Simulation summary

SnGeSi2O8 (C2), +1% uniaxial strain along [100] / SevenNet-l3i5 (machine-learned potential) / strain energy E_s: 0.148 meV per atom / uniaxial stress (+ tensile, − compressive): 0.297 GPa
tetradymite-type Sb₂SeTe₂, (0001) in-plane biaxial strain of +2% / MACE-MPA-0+D3(BJ) (machine-learned potential) / strain energy E_s: 3.816 meV per atom / mean in-plane normal stress in the tension-positive convention: 1.010 GPa
CsRbMg₂Cl₆ (P-6m2), (0001) in-plane biaxial strain of -1% / MACE-MPA-0 (machine-learned potential) / V/N: 28.7 Å3/atom
WMo₃SeTe₇ (P3m1), (0001) in-plane biaxial strain of -1.5% / r2SCAN+rVV10 / lattice parameter a: 3.456 Å / lattice constant c: 28.36 Å / ρ: 8.175 g/cm^3 / average nearest-neighbor distance: 2.681 Å / shortest bond length from Te to its first coordination sphere: 2.705 Å / maximum distance from Te to its first-shell neighbors: 2.716 Å
MgZnO₂ (C2/m) / GGA-PBEsol / V/N: 9.5 Å3/atom
SnSi₃C₄ (P-43m) / GGA-PBEsol / V/N: 11.6 Å3/atom
wurtzite gallium nitride / PBE+D3(BJ) / V/N: 11.7 Å3/atom; vs experiment: volume 11.52 Å³/atom (diffraction)
SrSbP (P4/nmm), +2.4% biaxial (001) strain at constant perpendicular cell length / r²SCAN (remark: doubtful: the k-mesh, or the interpolation on it, may be too coarse) / mean density of states in a window of roughly ±0.2 eV centred on E_F: 0.106 states/eV per atom
Mn₃Fe₂Ni₅ (P4/mmm), +1.5% biaxial (001) strain at constant perpendicular cell length / GGA-PBE / theoretical VBM–CBM gap: 0.00 eV
HfZrGe₂O₈ (Pmmm), (001) in-plane biaxial strain of -1% / GGA-PBE / V/N: 11.3 Å3/atom
cubic cesium lead fluoride (Pm-3m), under uniaxial strain of +1.5% in the [001] direction / GGA-PBEsol / hole effective mass (harmonic mean over directions): 0.323 mₑ / strain energy E_s: 0.988 meV per atom / uniaxial stress (+ tensile, − compressive): 1.194 GPa
VNbC₂ (P-6m2), (0001) in-plane biaxial strain of -3% / GGA-PBE / V/N: 9.9 Å3/atom
B2 MgSc, under uniaxial strain of +1.6% in the [110] direction / r²SCAN / mean density of states in a window of roughly ±0.2 eV centred on E_F: 1.075 states/eV per atom / average electron speed at the Fermi level: 3.633 10⁵ m/s / strain energy E_s: 1.351 meV per atom / uniaxial stress (+ tensile, − compressive): 1.289 GPa
Sb₅Ga₂N₇ (R3m) / LDA (remark: doubtful: the gap is so narrow that the bands may be crossed or inverted) / theoretical VBM–CBM gap: 0.05 eV
HfSnS₄, sheet, uniaxial Δa/a_0 = +4.5% at fixed transverse dimensions, with a the shortest lattice vector / LDA / strain energy E_s: 17.25 meV per atom / uniaxial membrane stress (negative in compression): 3.218 N/m
AlGa₃P₄ (P-43m), (001) in-plane biaxial strain of +3% / HSE06@PBE / theoretical minimum direct band gap: 1.921 eV